DFT results

## Mn₂Fe₄SnSi (P4/nmm), superlattice with 2/2 periodicity
PET-OMat-S (machine-learned potential) results
Hill-averaged shear modulus G_H: 82.76 GPa
Hill Young's modulus E_H: 209.8 GPa
Poisson's ratio (Hill): 0.268
polycrystalline longitudinal elastic wave velocity v_l: 5.620 km s⁻¹
S-wave velocity of the polycrystalline material: 3.164 km s⁻¹
Debye characteristic temperature from elastic data: 457.1 K

## Hf₂Ti₂Fe₃Ir (P4mm), superlattice with 2/2 periodicity
DFT (PBEsol) results
calculated band gap: 0.00 eV

## In2Cu5Ir5 (P2/c), 2 + 2 superlattice
MACE-MPA-0 (machine-learned potential) results
enthalpy of formation: 0.23 eV atom⁻¹

## TiPtSi₂ (Cmcm)
DFT (r2SCAN) results
V/N: 15.4 Å3/atom

## Rb6TeSe5 (P31m)
N12-SX results
median photon energy of the optical transitions: 7.034 eV

## Ta₂WAl (P4/mmm)
DFT (PBEsol) results
elastic stiffness c33: 312.4 GPa
elastic stiffness c44: 111.6 GPa
Poisson's ratio (Hill): 0.308
polycrystalline longitudinal elastic wave velocity v_l: 4.782 km s⁻¹
S-wave velocity of the polycrystalline material: 2.518 km s⁻¹
Debye characteristic temperature from elastic data: 329.0 K

## Au (Im-3m)
hybrid DFT (HSE06) results
DOS near E_F (about ±0.4 eV): 0.230 states/eV per atom

## NaAgCu₂Zr₂S₆ (C2/m), superlattice with 2/2 periodicity
PET-OMAD-S (machine-learned potential) results
V/N: 18.2 Å3/atom

## rock-salt TiN (Fm-3m)
PET-OMat-S (machine-learned potential) results
V/N: 9.6 Å3/atom
experimental value: volume = 9.51 Å³/atom (diffraction)

## KTaO₃ (Pm3̄m)
hybrid DFT (HSE06) results
remark: doubtful: two programs disagree under PBEsol
average nearest-neighbor distance ⟨d_NN⟩: 2.159 Å

## Ta₄Nb₂Mo₃W₃ (R3̄m), superlattice with 1/1 periodicity
PET-OMAD-S (machine-learned potential) results
V/N: 17.1 Å3/atom

## RuC (P-6m2)
TPSS results
DOS near E_F (about ±0.4 eV): 0.608 states/eV per atom

## Po₃Bi₂, ultrathin sheet
HSEsol results
E_vac − E_VBM: 5.24 eV

## Sr2LiCuP2 (Pmm2), 2 + 2 superlattice
HSE12 results
bulk modulus B_0: 56 GPa

## Fe₆RuIr (P6̄m2), superlattice with 1/1 periodicity
SevenNet-0 (machine-learned potential) results
V/N: 12.0 Å3/atom

## FePtNi (P-6m2)
RPA@PBEsol results
remark: doubtful: it includes the strain energy of another functional's geometry
enthalpy of formation: -0.18 eV atom⁻¹